Calculated properties

formula; symmetry; system; experimental value; functional; remark; result
InGa3Al2N6; Cm; +1% uniaxial strain along [010]; -; DFT (PBEsol); -; "hole effective mass (harmonic mean over directions) 0.608 mₑ; elastic strain energy 0.920 meV per atom; uniaxial stress (tension positive) 2.604 GPa"
SrTi2HfO6; #123; -; -; DFT (PBEsol); -; "DOS within ~0.2 eV of E_F 0.450 states/eV per atom; Voigt–Reuss–Hill shear modulus 65.93 GPa; Hill-averaged Young's modulus 177.8 GPa; elastic modulus C11 346.9 GPa; elastic modulus C12 115.7 GPa; elastic modulus C13 113.3 GPa"
TiPt2Se6; P-3m1; -; -; DFT (PBE); doubtful: it includes the strain energy of another functional's geometry; formation enthalpy -0.60 eV/atom
disilicon dinitride oxide (Si2N2O); #36; +1% uniaxial strain along [100]; unstrained Si2N2O (Cmc21): volume 11.82 Å³/atom (diffraction); PET-MAD-S 1.6 (machine-learned potential); -; V/N 12.0 Å3/atom
Co2NiAg2CuAl6; #25; -; -; DFT (PBEsol); -; "DOS within ~0.4 eV of E_F 0.371 states/eV per atom; spin polarisation near the Fermi level -4.50 %; maximum spin magnetic moment on a single atom 0.447 μ_B"
InS; I4/mcm; -; InS (Pnnm): volume 23.29 Å³/atom (diffraction); DFT-LDA; -; V/N 23.2 Å3/atom
Cr4AlGeC2; P-6m2; -; -; DFT-LDA; -; DOS within ~0.2 eV of E_F 0.895 states/eV per atom
InGaPAs; #160; -1.2% biaxial strain in the (0001) plane; -; PET-MAD-S 1.6 (machine-learned potential); -; V/N 23.8 Å3/atom